Calculations on hexagonal In$_{2}$Ni$_{3}$Cu (P$\bar{6}$m2, #187) (ε$_{biax}$ = +1% in the (0001) plane) with PBEsol yield an a-axis lattice constant of 5.136 Å, a length of lattice vector c of 4.093 Å, a mass per unit volume of 8.333 g cm⁻³, an average nearest-neighbor distance of 2.497 Å, a shortest In nearest-neighbour distance of 2.567 Å and a maximum first-shell In–neighbour separation r$_{max}$ of 2.569 Å.

With r²SCAN, we obtain for rhombohedral Al$_{3}$FeB$_{6}$O$_{15}$ (R3, #146) a total magnetic moment per atom of 0.20 μ_B/atom.

With PET-MAD-S 1.6 (machine-learned potential), we obtain for monoclinic ordered PdTe$_{0.5}$Se$_{0.5}$S (Pc, #7) (+1.2% uniaxial deformation along [001]) a V/N of 23.3 Å3/atom.

With HSE03, we obtain for layered RhLiO$_{2}$ (R$\bar{3}$m, #166) a computed direct band gap of 3.154 eV.

With PET-OMat-S (machine-learned potential), we obtain for sigma-Ni$_{2}$P$_{2}$O$_{7}$ (ε$_{biax}$ = -2% in the (001) plane) (remark: not the ground state) a strain-induced change in total energy of 5.300 meV atom⁻¹ and an avg. in-plane stress (+ = tension) of -4.134 GPa.

When InTlS2 (P63/mmc) is measured, the volume is 23.63 Å³/atom (diffraction). Calculations on InTlS$_{2}$-III with LDA yield a V/N of 22.8 Å3/atom.

With RPBE, we obtain for tetragonal VF$_{2}$ (P4$_{2}$/mnm, #136) (remark: without LO-TO splitting) a highest phonon wavenumber at q = 0 (without LO–TO splitting) of 423 cm-1.

With mBJ, we obtain for trigonal HgCdMgSe$_{3}$ (P3m1, #156) ((11$\bar{2}$0) biaxial strain, ε$_{∥}$ = +1.6%, ε$_{⊥}$ = 0) a CBM effective mass of 0.15 m_0.

With SevenNet-0+D3(BJ) (machine-learned potential), we obtain for ScB7N8 (Cm) (+3% uniaxial strain along [010]) a strain-induced change in total energy of 14.09 meV atom⁻¹ and a longitudinal stress in uniaxial tension (+) or compression (−) of 16.03 GPa.

Calculations on rhombohedral Mn$_{2}$PI (R$\bar{3}$m, #166) with PET-OMat-S (machine-learned potential) yield a lowest optical-branch frequency at the BZ center (negative for an imaginary mode) of -26.46 cm-1.

With LDA, we obtain for a nanosheet of ordered Ta$_{0.5}$Nb$_{0.5}$SeSI$_{2}$ (+3% in-plane uniaxial strain perpendicular to the shortest lattice vector) an electron affinity of 3.98 eV.

With PBE, we obtain for monoclinic Sn$_{2}$NiCu$_{2}$Ag$_{3}$ (Pm, #6) (ε$_{biax}$ = -0.75% in the (001) plane) a maximum first-shell Cu–neighbour separation r$_{max}$ of 3.069 Å and a lattice strain Δd/d$_{0}$ of the (001) planes of 1.000 %.